{"compound": "AcTe", "space_group": "Pm-3m", "method": "r2SCAN+rVV10", "V/N [Å3/atom]": 33.5}
{"compound": "Zn3P2O8", "space_group": "P-1, no. 2", "method": "GGA-PBEsol", "V/N [Å3/atom]": 11.1, "experimental value": "Zn3P2O8 (C2/c): volume 12.80 Å³/atom (diffraction)"}
{"compound": "Hf2RbN3", "space_group": "P-3m1, no. 164", "method": "r2SCAN+rVV10", "V/N [Å3/atom]": 14.3}
{"compound": "Ca2PBr", "space_group": "R-3m, no. 166", "method": "r²SCAN", "V/N [Å3/atom]": 27.1}
{"compound": "Sn4Zr5", "space_group": "P6_3/mcm, no. 193", "method": "r²SCAN", "V/N [Å3/atom]": 22.3}
{"compound": "Sn2Na2Se3", "space_group": "P-3m1, no. 164", "method": "r2SCAN+rVV10", "V/N [Å3/atom]": 26.5}
{"compound": "YbC2", "space_group": "I4/mmm", "method": "r2SCAN+rVV10", "V/N [Å3/atom]": 13.7}
{"compound": "YTeCl", "space_group": "P2_1/m, no. 11", "method": "vdW-DF-cx", "V/N [Å3/atom]": 32.8}
{"compound": "Cu2SrGeS4", "space_group": "I222, no. 23", "method": "r²SCAN", "V/N [Å3/atom]": 21.1, "experimental value": "Cu2SrGeS4 (P32): volume 20.81 Å³/atom (diffraction)"}
{"compound": "ZnRb2O2", "space_group": "Ibam, no. 72", "method": "r²SCAN", "V/N [Å3/atom]": 18.9, "experimental value": "ZnRb2O2 (P21/c): volume 21.15 Å³/atom (diffraction)"}
{"compound": "CaLiH3", "space_group": "Pm-3m, no. 221", "method": "r²SCAN", "V/N [Å3/atom]": 9.4}
{"compound": "MgWO4·2H2O", "space_group": "P2_1/c, no. 14", "method": "r²SCAN", "V/N [Å3/atom]": 11.5}
{"compound": "SrCsGe2", "space_group": "Pmmn, no. 59", "method": "GGA-PBE", "V/N [Å3/atom]": 35.4}
{"compound": "Rh2SnGe", "space_group": "Pmmn", "system": "no spin", "method": "r²SCAN", "V/N [Å3/atom]": 17.2}
{"compound": "Zr3N3Br2Cl", "space_group": "C2/m, no. 12", "method": "r2SCAN+rVV10", "V/N [Å3/atom]": 18.4}
{"compound": "TiThF8", "space_group": "Amm2, no. 38", "method": "r2SCAN+rVV10", "V/N [Å3/atom]": 15.5}
{"compound": "SnHgTl2Te4", "space_group": "I-42m, no. 121", "method": "GGA-PBEsol", "V/N [Å3/atom]": 31.1, "experimental value": "volume 31.54 Å³/atom (175 K, diffraction)"}
{"compound": "GaCaC3", "space_group": "P6/mmm, no. 191", "method": "r²SCAN", "V/N [Å3/atom]": 13.9}
{"compound": "Os2Th2I", "space_group": "P-6m2, no. 187", "method": "GGA-PBE", "V/N [Å3/atom]": 28.4}
{"compound": "Th3N3H2", "space_group": "R3m, no. 160", "method": "r2SCAN+rVV10", "V/N [Å3/atom]": 15.6}
{"compound": "V3B4", "space_group": "Immm", "method": "r²SCAN", "V/N [Å3/atom]": 8.4, "experimental value": "volume 8.52 Å³/atom (diffraction)"}
{"compound": "orthorhombic BiSbSe3", "method": "r2SCAN+rVV10", "V/N [Å3/atom]": 28.0}
{"compound": "Rb6B16N16Te3", "space_group": "P312", "method": "r²SCAN", "V/N [Å3/atom]": 19.9}
{"compound": "BOCl", "space_group": "P2_1/c, no. 14", "method": "r2SCAN+D4", "V/N [Å3/atom]": 13.5}
{"compound": "PaIr3B2", "space_group": "P6/mmm", "method": "r²SCAN", "V/N [Å3/atom]": 13.6}
{"compound": "Pt3LiP", "space_group": "P-62m, no. 189", "method": "r²SCAN", "V/N [Å3/atom]": 15.5}
{"compound": "WIr2", "space_group": "Pnma", "method": "DFT-LDA", "V/N [Å3/atom]": 14.2}
{"compound": "HfZrO2", "space_group": "P31m", "method": "r²SCAN", "V/N [Å3/atom]": 12.7}
{"compound": "BaCu2", "space_group": "Fd-3m", "method": "GGA-PBE", "V/N [Å3/atom]": 21.7}
{"compound": "Be3Al2Si6O18", "space_group": "P6/mcc", "method": "r²SCAN", "V/N [Å3/atom]": 11.7, "experimental value": "volume 11.64 Å³/atom (diffraction)"}
{"compound": "Al3Ru2", "space_group": "I4/mmm, no. 139", "method": "r²SCAN", "V/N [Å3/atom]": 13.5}
{"compound": "ScInF6", "space_group": "P312", "method": "r2SCAN+rVV10", "V/N [Å3/atom]": 16.0}